Calculated properties

MACE-MPA-0 (machine-learned potential) gives CuGeSbSe (R3m) an atomic volume of 25 Å3/atom.

PET-OMat-S (machine-learned potential) predicts that Cs2SCl4Br2 (I4/mmm) has an atomic volume of 34 Å3/atom.

GGA-PBEsol gives Cd2Zn6S5Te3 (P3m1) a heat of formation of -0.5 eV/atom.

r²SCAN gives MoO2 (Pa-3) (+2.4% shear strain between [001] and [110]) a net spin moment of 0.7 μ_B/atom.

PBEsol+DMFT gives ordered FeMn2In0.75Ga0.25 (Pm-3m) a largest long-lived d-shell local moment in the paramagnetic state of 2.770 μ_B and a largest equal-time local magnetic moment of any d shell of 3.155 μ_B.

HSE06 gives Ag2Cu2TiS4 (I-42m) a calculated band-gap energy of 2.6 eV.

SevenNet-l3i5 (machine-learned potential) predicts that manganese(II) telluride (P6_3/mmc) (remark: not the ground state) has an atomic volume of 23 Å3/atom. When MnTe (Fm-3m) is measured, the volume is 26.73 Å³/atom (diffraction).

MACE-MPA-0 (machine-learned potential) gives CdCeCu2 (P63/mmc) a heat of formation of -0.1 eV/atom.